Simulation summary

GeSi3 (P-4m2), +3% biaxial strain in the (100) plane | r2SCAN meta-GGA | calculated smallest direct gap: 0.584 eV
GaIn₅N₆ (P3m1, No. 156) | PBE0 | calculated smallest direct gap: 1.398 eV
In2ScAlO6 (I4/m), at 4 GPa | DFT-LDA | calculated smallest direct gap: 0.571 eV
Zn₂PbGeO₆ (R3, No. 146), same cell size and shape as Zn₂SnGeO₆ | HSE06@PBE | calculated smallest direct gap: 1.986 eV
Pb₂ZrTiO₆ (Pmm2, No. 25), (010)-plane biaxial strain: +1.5%, cell clamped out of plane | DFT (PBE) | calculated smallest direct gap: 2.375 eV
KLaHfTiO6 (F-43m), at 6 GPa | HSE03 | calculated smallest direct gap: 3.663 eV
Cs₃Sb (P6₃/mmc, No. 194) | r2SCAN meta-GGA | calculated smallest direct gap: 0.545 eV; vs measured: Cs3Sb (alloy, Fd-3m): band gap = 1.6 eV (300 K)
rutile HfO2 (P42/mnm) | WC | calculated smallest direct gap: 3.843 eV; vs measured: HfO2 (phase not stated): smallest direct gap = 5.9 eV
WMoSe3Te (P3m1) | HSE06@PBE | calculated smallest direct gap: 1.264 eV
rutile SnO2 (P42/mnm), +2% biaxial strain in the (001) plane | GW (G₀W₀@PBE) | calculated smallest direct gap: 1.609 eV; vs measured: unstrained SnO2 (rutile, P42/mnm): band gap = 3.6 eV (single crystal)
Sb₄Se₃Te₃, 2D sheet, biaxial strain ε∥ = +3% | PBE+D3(BJ) | calculated smallest direct gap: 0.889 eV
MgZn₃S₂Se₂ (P3m1, No. 156) | PBE+D3(BJ) | calculated smallest direct gap: 1.775 eV
Tl₂SrPbI₆ (C2/m, No. 12), (001) plane strained biaxially by -4.5% | r2SCAN meta-GGA | calculated smallest direct gap: 2.859 eV
Al₃PAs₂ (P3m1, No. 156) | PBE+D3(BJ) | calculated smallest direct gap: 2.187 eV
YCdInO₄ (R3m, No. 160), at 7.5 GPa | HSEsol | calculated smallest direct gap: 2.485 eV
AlN, +3.38% shear, axes [11̄00] and [0001] | HSE06@PBE | calculated smallest direct gap: 5.487 eV; vs measured: unstrained AlN (adamantine, P63mc): band gap = 6.2 eV (300 K)
Ga₄Se₃S (P3m1, No. 156) | PBE+D3(BJ) | calculated smallest direct gap: 0.902 eV
In2Ga3AlAs6 (P1), +2.4% biaxial strain in the (001) plane, other dimensions held | mBJ | calculated smallest direct gap: 0.920 eV
Sb₄Se₃SI₄ (Pm, No. 6) | PBE0@PBE | calculated smallest direct gap: 2.640 eV
PbAs₂S₄ (Pnma, No. 62), (010) plane strained biaxially by +0.75% | PBEsol0 | calculated smallest direct gap: 2.267 eV
Pd₃Nb₂S₈ (Pbam, No. 55), (001)-plane biaxial strain: -2.25%, cell clamped out of plane | r²SCANh | calculated smallest direct gap: 1.451 eV
HgZnSe₂ (P3m1, No. 156) | r2SCAN meta-GGA (remark: doubtful: the gap is so narrow that the bands may be crossed or inverted) | calculated smallest direct gap: 0.081 eV
CaBaHfZrO₆ (Pm, No. 6) | HSE06@PBE | calculated smallest direct gap: 5.541 eV
Rb₃BiCl₆ (Fm3̄m, No. 225) | HSE06@PBE | calculated smallest direct gap: 4.912 eV
27R-SiC (R3m), +4.5% uniaxial strain along [0001], other dimensions held | HSE06 hybrid DFT | calculated smallest direct gap: 4.126 eV; vs measured: unstrained SiC (cubic, F-43m): smallest direct gap = 6.0 eV (300 K)
SnTi₂SiO₈ (Cmm2, No. 35) | DFT (PBE) | calculated smallest direct gap: 1.681 eV
cubic BaTiO₃, relaxed from Pmmm | GW (G₀W₀@LDA) | calculated smallest direct gap: 3.262 eV; vs measured: band gap = 3.41 eV (thermal gap from high-temperature equilibrium conductivity (above 600 C), conductivity minimum vs PO2)
BiCl3, sheet, +0.8% uniaxial strain in its plane, at right angles to a shortest lattice vector | HSE06 hybrid DFT | calculated smallest direct gap: 4.292 eV
AlS, 2D sheet, same cell size and shape as AlSe | DFT-LDA | calculated smallest direct gap: 2.542 eV
In₈Te₂Se₃S₃ (P3m1, No. 156) | PBE+D3(BJ) | calculated smallest direct gap: 0.150 eV
WSTe (R3m, No. 160) | GW (G₀W₀@PBE) | calculated smallest direct gap: 1.777 eV
alpha-quartz SiO2 (P3221), at 6 GPa | GW (G₀W₀@PBE) | calculated smallest direct gap: 9.409 eV; vs measured: SiO2 (P42/mnm) at ambient pressure: optical gap = 8.75 eV (single crystal, 290 K, optical absorption threshold)